norsethite BaMgC2O6 (R-3c): theory against experiment

Lattice constant a: calculated: DFT-PBE 5.056 Å | lab: 5.021 Å (single crystal, 293 K, single-crystal X-ray diffraction)
Bulk modulus: calculated: DFT-r2SCAN 75 GPa | lab: 66.2 GPa (single crystal, single-crystal X-ray diffraction in a diamond-anvil cell)
Formation energy: calculated: HSE06+D3 -2.305 eV/atom; PBE0 -2.252 eV/atom; DFT (LDA) -2.473 eV/atom; MACE-MPA-0 (machine-learned potential) -2.331 eV/atom; DFT-PBE -2.198 eV/atom; r2SCAN+rVV10 -2.377 eV/atom; DFT-r2SCAN -2.33 eV/atom; DFT-HSE06 -2.241 eV/atom | lab: -2351 kJ/mol, or -2.437 eV/atom (formation enthalpy, 298.15 K, temperature dependence of the solubility product)